formula & symmetry & case & method & remark & result & experiment \\
\hline
H-transfer step from adsorbed CHOH to the Ni(111) surface, CHOH* → HCO* + H* & - & - & rev-vdW-DF2 & this method missed its lab check & E$_{TS}$ − E$_{IS}$, with the adsorbed reactant as initial state 0.73 eV & - \\
sapphire (aluminum(III) oxide) & - & native O interstitial neighboring a native O interstitial, defect charge of -2 & r²SCAN & such values missed their lab check, which had only other elements & Al 2p XPS binding energy shift from the pristine host (initial-state approximation, one atom 3.3 Å away from the defect center) -0.47 eV & - \\
gaseous MnCl(CO)5 & - & name: pentacarbonylchloromanganese & binary-encounter-Bethe (BEB) theory on Hartree-Fock orbitals with an ωB97M-V threshold & not checked against measurements; its ionization threshold is unsure; Hartree-Fock's electronic state may differ from DFT's & total electron-impact ionization cross section at 70 eV 18.1 Å²; total electron-impact ionization cross section at 100 eV 18.7 Å²; total electron-impact ionization cross section at 200 eV 16.2 Å²; total electron-impact ionization cross section at 500 eV 10.2 Å²; total electron-impact ionization cross section at 1000 eV 6.40 Å² & - \\
ordered Hf$_{0.5}$Zr$_{0.5}$O$_{2}$ & Cmmm & W at an interstitial site & r²SCAN & the spin is unsure; a lower state may be missing & number of unpaired electrons (q = -4) 0.0; local magnetic moment on the W atom in charge state +5, within its PAW sphere 0.65 μ_B; local magnetic moment on the W atom in charge state +2, within its PAW sphere 1.57 μ_B; local magnetic moment on the W atom in charge state +1, within its PAW sphere 0.78 μ_B & - \\
β-Si$_{3}$N$_{4}$(0001) with 6.0 NH$_{2}$/nm² and 6.0 NH/nm² & - & band of the rock of NH2 bonded to Si (mixed with the Si-N stretch of NH2 bonded to Si; motion of the slab's own bonds; the higher in wavenumber of 2 such; 6 modes per cell) at the reacting site after the step N-MoF5* + NH3 → N-MoF4(NH2)* + HF (earlier: MoF6 binds at N-H and loses F as HF; one surface proton had also moved), 1.5 nm² surface cell & PBEsol & not checked against measurements; the product may have lower forms; less sure, as it couples to atoms that were held; rough, from few k-points & infrared band strength per cell, summed over the two in-plane axes 660 km/mol & - \\
the gas-phase dissociative electron attachment e⁻ + CF2 → CF⁻ + F & - & - & r²SCAN-D4//ωB97X-D3(BJ) & not checked against measurements & thermochemical threshold at 0 K 4.58 eV & - \\
the gas-phase ion-pair formation e⁻ + Sb(SiMe3)3 → Sb(SiMe3)2⁻ + SiMe3⁺ + e⁻ & - & - & PBE0-D3(BJ)//ωB97X-D3(BJ) & not checked against measurements & thermochemical threshold at 0 K 7.30 eV & - \\
B4 zinc monoxide & - & substitutional vanadium on the Zn site & r²SCAN with HSE06 band edges & an unsure finite-size correction; this method missed its lab check on levels & zero-phonon transition energy for electron capture by the q = +3 defect 1.54 eV; d$_{FC}$ (electron capture, initial charge state +3) 0.86 eV; average vibrational quantum for electron capture by a centre of charge +3 68 meV; lower-bound estimate of the Huang–Rhys parameter S for electron trapping in charge state +3 12.7; classical energy barrier to non-radiative electron capture by the defect in charge state +3 0.13 eV; PL band width W(300 K) for electron capture by the +3 state 0.61 eV & - \\
t-HfO$_{2}$ (110) slab in vacuum (P42/nmc, 6 cation layers) & - & 3.6 × 3.6 × 5.2 Å cell setting, +3% equibiaxial strain, adsorbate-free, no symmetry breaking allowed & PBEsol on r²SCAN+rVV10 geometries & not checked against measurements & relative energy of the identically strained bulk counterpart (unstrained monoclinic P21/c bulk taken as zero) 209.5 meV per cation & - \\
gaseous BeBr2 & - & name: beryllium dibromide & PBE0-D3(BJ)//ωB97X-D3(BJ) & not checked against measurements & vertical ionization potential 10.78 eV; IP_ad 10.81 eV; EA_adiab 0.58 eV; vertical detachment energy of the anion 1.61 eV & - \\
H-transfer step from adsorbed W(OH) to the W(110) surface, W(OH)* → WO* + H* & - & - & r²SCAN+rVV10//rev-vdW-DF2 & this method puts whole depositions too far uphill & reaction energy E$_{rxn}$, non-interacting separate adsorbates -0.62 eV & - \\
ZrO$_{2}$:La (Pca2₁, 6.25% cation-site substitution, 1.56% of O sites vacant for charge balance) & - & biaxially strained (+2%) (001) film, one Zr$_{30}$La$_{2}$O$_{63}$ special quasi-random supercell, monodomain state, direction 1 the long axis and direction 3 the polar axis, with P measured from fluorite & PBEsol & not checked against measurements & elastic stiffness coefficient c11 (Voigt notation) 220 GPa; elastic stiffness coefficient c22 (Voigt notation) 318 GPa; elastic stiffness coefficient c33 (Voigt notation) 312 GPa; elastic stiffness coefficient c23 (Voigt notation) 102 GPa; elastic stiffness coefficient c13 (Voigt notation) 70 GPa; elastic stiffness coefficient c12 (Voigt notation) 69 GPa & - \\
CoP3 & Im-3 & - & rev-vdW-DF2 & - & mean atomic volume 14.4 Å³/atom & volume 14.33 Å³/atom (diffraction) \\
free pair of neutral argon and manganese atoms & - & lowest-lying state found, unrestricted orbitals & scalar-relativistic r²SCAN & - & ⟨S²⟩ at 3 Å 8.78; ⟨S²⟩ at 3.25 Å 8.78; ⟨S²⟩ at 3.5 Å 8.78 & - \\
gas-phase dissociative ionization e⁻ + CuCl(NMe3) → Cu(NMe3) + Cl⁺ + 2 e⁻ & - & - & B2GP-PLYP-D3(BJ)//ωB97X-D3(BJ) & not checked against measurements & thermochemical threshold at 0 K 17.92 eV & - \\
product complex of the gas-phase protolysis Nb((CH3)3CN)(N(CH3)2)3 + HCl → Nb((CH3)3CN)(N(CH3)2)2Cl + HN(CH3)2 & - & spin-zero state & ωB97X-D3(BJ) & - & S$_{rel}$ (298 K, 1 bar, separated reactants as zero) -151.8 J/(mol K); Σq_Hirshfeld (atoms of reactant 1) 0.21 e & - \\